First-principles data

HSE06@PBE run on In4 S1 Se3 (No. 12), nanosheet, 1-layer-thick film (remark: doubtful) finished: ionization potential = 6.51 eV
PBEsol+D3 run on As1 Ga2 P1 (No. 115), (100) surface plane, film thickness 13.7 Å finished: ionization potential = 4.94 eV
hybrid DFT (HSE06) run on Al1 As3 Ga2 (No. 156), (11-20) surface plane, film thickness 8.1 Å finished: ionization potential = 5.55 eV
r2SCAN+rVV10 run on rhombohedral BiI3 (R-3), sheet, 3 layers finished: ionization potential = 6.64 eV; vs expt.: BiI3 (R-3): ionisation energy 6 eV (film, ultraviolet photoelectron spectroscopy)
HSEsol run on zinc-blende SiGe (F-43m), (110) surface, 7.9 Å film, hydrogen-capped finished: ionization potential = 5.05 eV
r2SCAN+D3(BJ) run on GeO2 (C2/m), (001) surface, 6.4 Å film finished: ionization potential = 7.93 eV
DFT (PBEsol) run on O4 Si1 Sn1 (No. 113), (100) surface plane, film thickness 6.7 Å finished: ionization potential = 7.72 eV
LAK run on Cd1 P1 Se3 (No. 148), nanosheet, 2 ML finished: ionization potential = 6.08 eV
DFT (PBEsol) run on Be2 Cd1 Hg1 S4 (No. 156), (11-20) surface plane, film thickness 9.3 Å finished: ionization potential = 5.64 eV
DFT (r2SCAN) run on O3 Y2, (0001) slab, thickness of about 10 Å, with substitution of the outermost Y by Ga finished: ionization potential = 6.68 eV
DFT (PBEsol) run on C1 P4 Zr4 (No. 139), (100) surface plane, film thickness 4.6 Å finished: ionization potential = 4.30 eV
PBE+D3(BJ) run on Ga2 Ge1 O7 Si1 (No. 8), (010) surface plane, film thickness 8.1 Å finished: ionization potential = 7.53 eV
vdW-DF-cx run on Cd1 S1 (No. 194), (11-20) surface plane, film thickness 15.3 Å finished: ionization potential = 6.09 eV; vs expt.: Cd1 S1 (P63mc): ionisation energy 7.21 eV
DFT (PBEsol) run on 1T-PtSSe, nanosheet, 2 ML (remark: doubtful) finished: ionization potential = 5.53 eV
DFT (r2SCAN) run on Ag1 As1 Ca1 (No. 194), (11-20) surface plane, film thickness 11.1 Å finished: ionization potential = 4.19 eV
vdW-DF run on Mo1 S2 Se2 W1 (No. 8), nanosheet, 2 ML (remark: doubtful) finished: ionization potential = 5.31 eV
RPBE run on alpha-GeSe (No. 62), nanosheet, 1-layer-thick film finished: ionization potential = 4.39 eV; vs expt.: GeSe (orthorhombic (GeS-type, Pnma)): ionisation energy 5.47 eV (photoemission)
hybrid DFT (HSE06) run on Mo1 S4 W1, vanadium substitutional on tungsten in a sheet, 1-in-6 replacement (remark: doubtful) finished: ionization potential = 6.17 eV
PBE0@PBE run on Zn2SSe (Pmc21), (010) surface, 20.2 Å film finished: ionization potential = 6.76 eV
DFT (LDA) run on N1 O1 Ta1 (No. 12), (100) surface plane, film thickness 18.7 Å finished: ionization potential = 6.97 eV
hybrid DFT (HSE06) run on O5 Ta1 V1 (No. 11), (010) surface plane, film thickness 3.7 Å finished: ionization potential = 7.92 eV
HSE06@PBE run on orthorhombic Sb2Se3 (Pnma), sheet, 1 layer finished: ionization potential = 5.49 eV; vs expt.: Sb2Se3 (orthorhombic, Pbnm setting, Pnma): ionisation energy 5.13 eV ((100) face, XPS valence band edge and secondary electron cut-off)
DFT (PBEsol) run on Ge1 Te1 (No. 194), (10-10) surface plane, film thickness 7.4 Å finished: ionization potential = 4.25 eV
DFT (r2SCAN) run on Hg1 P4 (No. 14), (010) surface plane, film thickness 7.8 Å finished: ionization potential = 5.08 eV